DFT results

HSE06 run on Al5As4Sb in I-4m2 finished: cell volume per atom = 24.1 Å^3/atom
PBEsol run on tetragonal SrMgPd2Ga in I-4m2 finished: cell volume per atom = 20.4 Å^3/atom
BEEF-vdW run on orthorhombic Sc6Ni2PdZn3 in Cmmm finished: cell volume per atom = 17.9 Å^3/atom
AM05 run on tetragonal Pb4SSe2Te in P4/mmm finished: cell volume per atom = 29.4 Å^3/atom
LDA run on tetragonal Ca2InGaP2 in P4mm, under an applied pressure of 3 GPa finished: cell volume per atom = 21.6 Å^3/atom
MACE-MPA-0 (machine-learned potential) run on tetragonal CaNi2Si2N in I4/mmm finished: cell volume per atom = 13.9 Å^3/atom
EAM (force field) run on orthorhombic PdPt5Ag2 in Immm, uniaxial strain ε = +0.8% along [001] finished: cell volume per atom = 15.0 Å^3/atom
HSE06 run on tetragonal Al2SiTe in I-42d finished: cell volume per atom = 26.3 Å^3/atom
HSE06+D3(BJ) run on monoclinic Pt3TeS2Se3 in Cm finished: cell volume per atom = 19.1 Å^3/atom
MACE-MPA-0+D3(BJ) (machine-learned potential) run on orthorhombic CuGeO3, (001) in-plane biaxial strain of -1% (remark: not the ground state) finished: cell volume per atom = 11.9 Å^3/atom [observed: unstrained CuGeO3 (Pmma): volume = 11.98 Å³/atom (diffraction)]
r²SCAN+D3(BJ) run on SiH3Br in Cmc21, at 3 GPa finished: cell volume per atom = 14.0 Å^3/atom
optPBE-vdW run on tetragonal Pt2NiAl in P4/mmm finished: cell volume per atom = 14.0 Å^3/atom